{"formula": "Heusler Co2SnTi", "sg": "#225", "case": "at 1.5 gigapascals", "xc": "GGA-PBEsol", "average vF [10⁵ m/s]": 3.003, "maximum local spin moment [μB]": 1.020, "experimental value": "Co2SnTi (Fm-3m) at ambient pressure: ordered moment = 1.03 μB (for Co, Moment per Co)"}
{"formula": "AuIn3", "sg": "C2/m", "xc": "PW91", "remark": "doubtful", "average vF [10⁵ m/s]": 9.538}
{"formula": "body-centered cubic elemental silver", "xc": "DFT-LDA", "average vF [10⁵ m/s]": 14.02}
{"formula": "L12 InPt3", "xc": "DFT-LDA", "average vF [10⁵ m/s]": 3.989, "polycrystalline shear modulus in the Voigt-Reuss-Hill approximation [GPa]": 79.22, "Hill Young's modulus EH [GPa]": 214.6, "stiffness matrix element C11 [GPa]": 318.8, "stiffness matrix element C12 [GPa]": 208.6, "stiffness matrix element C44 [GPa]": 101.0}
{"formula": "Se", "sg": "Pmma", "case": "+1.2% biaxial strain in the (100) plane", "xc": "DFT-LDA", "remark": "doubtful", "average vF [10⁵ m/s]": 11.97}
{"formula": "AlGaNSb", "sg": "#160", "xc": "vdW-DF-cx", "remark": "doubtful", "average vF [10⁵ m/s]": 9.162}
{"formula": "intermetallic CdZn2Sn", "sg": "#216", "xc": "GGA-PBE", "average vF [10⁵ m/s]": 10.73}
{"formula": "L12 MnNi3", "sg": "Pm-3m", "xc": "GGA-PBEsol", "remark": "doubtful", "average vF [10⁵ m/s]": 2.348}
{"formula": "1T-GeSe2", "sg": "P-3m1", "case": "on the lattice of SnSe2", "xc": "rev-vdW-DF2", "average vF [10⁵ m/s]": 3.135, "stiffness matrix element C11 [GPa]": 54.70, "stiffness matrix element C12 [GPa]": 18.60, "stiffness matrix element C13 [GPa]": 8.28, "stiffness matrix element C33 [GPa]": -2.87, "stiffness matrix element C44 [GPa]": 4.77}
{"formula": "InGaNSb", "sg": "R3m", "xc": "GGA-PBEsol", "remark": "doubtful", "average vF [10⁵ m/s]": 4.107}
{"formula": "hafnium molybdenum nitride HfMoN2", "sg": "#187", "case": "at the lattice parameters of HfZrN2", "xc": "DFT-LDA", "remark": "doubtful", "average vF [10⁵ m/s]": 3.315}
{"formula": "Sb", "sg": "Pm-3m", "case": "at 1 GPa", "xc": "PBE+D3(BJ)", "average vF [10⁵ m/s]": 16.28, "polycrystalline shear modulus in the Voigt-Reuss-Hill approximation [GPa]": 26.57, "Hill Young's modulus EH [GPa]": 70.63, "stiffness matrix element C11 [GPa]": 171.6, "stiffness matrix element C12 [GPa]": 17.48, "stiffness matrix element C44 [GPa]": 10.49, "experimental value": "Sb (R-3m) at ambient pressure: shear modulus = 19.61 GPa (polycrystal, 298 K), Young's modulus = 77.9 GPa (298 K)"}
{"formula": "Na3Sb (trisodium antimonide)", "sg": "#25", "xc": "DFT-LDA", "remark": "doubtful", "average vF [10⁵ m/s]": 6.896}
{"formula": "AsBiInSb", "sg": "#160", "case": "at the lattice parameters of BiAlAsSb", "xc": "GGA-PBE", "remark": "doubtful", "average vF [10⁵ m/s]": 9.839}
{"formula": "BN2Ni", "sg": "#187", "xc": "DFT-LDA", "remark": "doubtful", "average vF [10⁵ m/s]": 3.768}
{"formula": "CuNi", "sg": "P-6m2", "case": "at 5 GPa", "xc": "LDA (VWN)", "average vF [10⁵ m/s]": 3.389}